Computed values

Q: What does DFT-PBEsol give for Co$_4$Cu$_5$Ni intermetallic in P2/m?
A: The ρ is 9.329 g/cm^3, the mean nearest-neighbour (NN) spacing is 2.411 Å, the length of lattice vector a is 4.410 Å, the b is 2.434 Å, the unit cell dimension c is 10.36 Å and the angle between the a and c axes of the conventional cell is 101.6 °.

Q: What does DFT-PBEsol give for ZrSe (zirconium selenide) in P6$_3$/mmc?
A: The ρ is 7.317 g/cm^3, the mean nearest-neighbour (NN) spacing is 2.726 Å, the length of lattice vector a is 3.477 Å, the unit cell dimension c is 7.377 Å and the mean distance d$_{avg}$ of the 6 nearest atoms from the Zr site is 2.726 Å.

Task: estimate the rVV10 result for C$_4$H$_6$N$_4$O$_3$S$_2$ in P$\bar{1}$ (under biaxial strain of -0.5% in the (100) plane) (remark: doubtful).
Answer: directional harmonic mean hole mass ⟨1/m$_h$*⟩⁻¹ 5.454 m_0

Q: What does DFT-PBEsol give for LaMoSbO$_6$ in P312?
A: The single-crystal elastic constant C33 is 131.6 GPa, the single-crystal elastic constant C44 is 53.55 GPa, the Voigt-Reuss-Hill Poisson ratio ν$_{VRH}$ is 0.335, the v$_L$ (polycrystal) is 5.541 km/s, the transverse elastic wave velocity in the polycrystal is 2.760 km/s and the Debye temperature derived from elastic moduli is 379.6 K.

Q: What does DFT-PBEsol give for In$_5$GaAs$_6$ (indium gallium arsenide) in P3m1?
A: The ΔE$_f$ is -0.2 eV per atom.

Q: What does r2SCAN+D3(BJ) give for Hf2SnS2Se4 in P3m1 (at 1 GPa)?
A: The cell volume per atom is 24 Å³ per atom.

Q: What does DFT-PBEsol give for LiKPb2Cl6 in R3?
A: The ρ is 3.901 g/cm^3, the mean nearest-neighbour (NN) spacing is 2.719 Å, the length of lattice vector a is 7.219 Å, the unit cell dimension c is 19.04 Å and the mean distance d$_{avg}$ of the 6 nearest atoms from the K site is 3.075 Å.

Task: estimate the DFT-HSE06 result for Mg8Cu5AuGe2 in C2/m (at 8 GPa).
Answer: theoretical E$_g$ 0.0 eV

Q: What does AM05 give for Mn2FeIr2CoAl2 in P-4m2?
A: The magnetic moment per atom is 0.9 μ_B/atom.

Task: estimate the DFT-r2SCAN result for CaK$_2$Se$_2$ (calcium potassium selenide) in P$\bar{3}$m1.
Answer: cell volume per atom 32 Å³ per atom

Q: What does MS2 give for LiTaIrAl in F-43m?
A: The cell volume per atom is 14 Å³ per atom.

Q: What does PET-OMat-S (machine-learned potential) give for Au$_2$HfSe$_3$ (gold hafnium selenide) in C2/m?
A: The VRH shear modulus G is 9.10 GPa, the E$_{VRH}$ is 24.35 GPa, the Voigt-Reuss-Hill Poisson ratio ν$_{VRH}$ is 0.338, the v$_L$ (polycrystal) is 2.026 km/s, the transverse elastic wave velocity in the polycrystal is 1.001 km/s and the Debye temperature derived from elastic moduli is 114.9 K.

Task: estimate the DFT-PBEsol result for La$_2$BiTe (lanthanum bismuth telluride) in Pmmm.
Answer: electronic DOS in a window of about ±0.4 eV centered on the Fermi energy 0.524 states/eV per atom and energy relative to the I41/amd ordering -0.005 meV/atom

Q: What does Stillinger-Weber (force field) give for ZnS (zinc sulfide) in P3m1?
A: The cell volume per atom is 20 Å³ per atom.
Experiment gives ZnS (P63mc) a volume of 19.81 Å³/atom (diffraction).

Q: What does DFT-r2SCAN give for Nb$_7$Sn intermetallic in I4/mmm (under biaxial strain of +2.4% in the (110) plane)?
A: The electronic DOS in a window of about ±0.2 eV centered on the Fermi energy is 1.152 states/eV per atom, the elastic strain energy is 13.00 meV/atom and the average in-plane stress (tensile positive) is 4.311 GPa.

Task: estimate the DFT-HSE06 result for Cs$_2$TlRhF$_6$ (cesium thallium rhodium fluoride) in Fm$\bar{3}$m.
Answer: ΔE$_f$ -2.3 eV per atom

Task: estimate the PET-OMAD-S (machine-learned potential) result for rock-salt CaO in Fm-3m (+2.4% uniaxial strain along [110], other dimensions held).
Answer: elastic strain energy 4.945 meV/atom and uniaxial stress (+ tensile, − compressive) 4.832 GPa

Q: What does AM05 give for C2H6Hg in P21/c (remark: doubtful: it includes the strain energy of another functional's geometry)?
A: The ΔE$_f$ is 0.0 eV per atom.

Q: What does r2SCAN+rVV10 give for C12H4N2Se2 in P-1?
A: The cell volume per atom is 13 Å³ per atom.

Q: What does DFT-PBEsol give for RuCo$_3$GeSi$_3$ in R3?
A: The ΔE$_f$ is -0.6 eV per atom.

Task: estimate the DFT-HSE06 result for Mn$_6$GaGe (manganese gallium germanide) in P4/mmm (under biaxial strain of +1% in the (100) plane) (remark: doubtful).
Answer: cell volume per atom 16 Å³ per atom

Q: What does DFT-HSE06 give for PbHg2ZnSe4 in R3m?
A: The ΔE$_f$ is -0.4 eV per atom.

Q: What does DFT-HSE06 give for Sc$_3$SnP$_2$ (scandium tin phosphide) in P6$_3$/mmc?
A: The theoretical E$_g$ is 0.0 eV.

Task: estimate the r2SCAN+rVV10 result for a sheet of HfZrTaS$_6$ (hafnium zirconium tantalum sulfide) (in-plane ε$_{xx}$ = ε$_{yy}$ = +1.2%) (remark: doubtful).
Answer: electron work function 5.3 eV

Task: estimate the DFT-PBEsol result for Ti$_3$RuCoCu intermetallic in I4/mmm (under biaxial strain of +1.5% in the (001) plane).
Answer: cell volume per atom 14 Å³ per atom

Q: What does DFT-PBEsol give for Ti3B2O in C2/m (remark: without LO-TO splitting)?
A: The ω$_{max}$(Γ) is 686 cm⁻¹.

Q: What does DFT-r2SCAN give for Sr2As2O2S3 in C2/m?
A: The cell volume per atom is 20 Å³ per atom.

Task: estimate the rev-vdW-DF2 result for Ag$_8$In$_3$Sn intermetallic in R3m (+2% uniaxial deformation along [0001]).
Answer: theoretical E$_g$ 0.0 eV

Task: estimate the DFT-HSE06 result for Ti$_3$SiB in Cmcm.
Answer: electronic DOS in a window of about ±0.2 eV centered on the Fermi energy 0.482 states/eV per atom

Q: What does DFT-r2SCAN give for TaNbCN in P-1?
A: The length of lattice vector a is 3.149 Å, the b is 5.450 Å, the unit cell dimension c is 5.467 Å, the ρ is 11.26 g/cm^3 and the mean nearest-neighbour (NN) spacing is 2.189 Å.

Q: What does MACE-MPA-0 (machine-learned potential) give for PdPtCoTe6 in P312?
A: The ΔE$_f$ is -0.4 eV per atom.

Q: What does DFT-PBEsol give for GaAl3P3As in R3m?
A: The ΔE$_f$ is -0.5 eV per atom.